Computed values

At the DFT-PBE level, Ba3 K1 O9 Ru2 (space group #194) shows a mass per unit volume of 5.183 g/cm^3, an average distance from each atom to its closest neighbor of 2.143 angstrom, a lattice constant a of 5.891 angstrom, a lattice parameter c of 17.00 angstrom and an average distance from the K site to its 6 nearest neighbors of 2.633 angstrom.

According to PET-OMat-S (machine-learned potential), O9 Te2 V2 (space group #43) (under biaxial strain of -1.5% in the (001) plane) has an energy relative to the unstrained structure of 1.117 meV per atom and a ⟨σ∥⟩ (tension positive) of -0.864 GPa.

According to PBE+D3(BJ), ordered ZnS0.5Se0.5 (space group #156) (under biaxial strain of +1% in the (0001) plane) has a computed lowest direct band-gap energy E_dir of 1.666 eV.

At the r2SCAN+rVV10 level, O6 Sr2 Ti1 Zr1 (space group #99) shows a formation energy per atom of -3.55 eV/atom.

At the DFT (LDA) level, AgZr2 (space group Cmmm) shows a density of states within about 0.4 eV of the Fermi energy of 1.378 states/eV per atom.

At the DFT-PBE level, C1 Ni6 Sn2 (space group #189) shows a formation energy per atom of 0.05 eV/atom.

According to DFT (LDA), rocksalt PbSe has a mass per unit volume of 8.619 g/cm^3, an average distance from each atom to its closest neighbor of 3.021 angstrom, a lattice constant a of 6.042 angstrom and an average distance from the Pb site to its 6 nearest neighbors of 3.021 angstrom. Measurements on it find a density of 8.1 g/cm³ (300 K) and a = 6.127 Å (rock salt, 300 K, neutron powder diffraction).

According to GFN1-xTB (tight binding), C1 N1 Ti2 (space group #166) (pressure: 7.5 GPa) has a V/N of 9.2 A^3/atom.